Ba2Mn3As2O2 (I-4m2, No. 119)
functional: PBEsol+U+SOC
net magnetic moment: 0.55 μB/atom

ZrTiCo6Al4 (I4/mmm, No. 139)
functional: GGA-PBEsol
net magnetic moment: 0.08 μB/atom

Fe2PtPd (Cmmm, No. 65)
functional: GGA-PBEsol
net magnetic moment: 1.61 μB/atom

SbCrO3 (R3c, No. 161)
functional: SOGGA11
net magnetic moment: 0.00 μB/atom

K2MoF5 (P4/mmm, No. 123)
functional: TASK
remark: not the ground state
net magnetic moment: 0.38 μB/atom

CuSnO2 (P63/mmc, No. 194)
functional: BLYP
net magnetic moment: 0.29 μB/atom

L12 TiCo3, under biaxial strain of +0.75% in the (001) plane
functional: AM05+SOC
net magnetic moment: 0.67 μB/atom

ScRuCo2C (P4/mmm, No. 123), under biaxial strain of -1% in the (001) plane
functional: optB88-vdW
net magnetic moment: 0.19 μB/atom

FePd2Cu (P4/mmm, No. 123), +1.5% uniaxial deformation along [001]
functional: rev-vdW-DF2
net magnetic moment: 0.86 μB/atom

NbAgCo4 (F-43m, No. 216)
functional: LDA (VWN)
remark: doubtful
net magnetic moment: 0.44 μB/atom

L12 Ni3Co (Pm-3m)
functional: PBEsol+SOC
net magnetic moment: 0.91 μB/atom
experiment: Co0.25Ni0.75 (alloy, Fm-3m): saturation moment per atom 0.89 μB

Heusler NbCo2Al, under biaxial strain of +1.6% in the (001) plane
functional: HSE
net magnetic moment: 0.54 μB/atom
experiment: unstrained NbCo2Al (Fm-3m): saturation moment per atom 0.3375 μB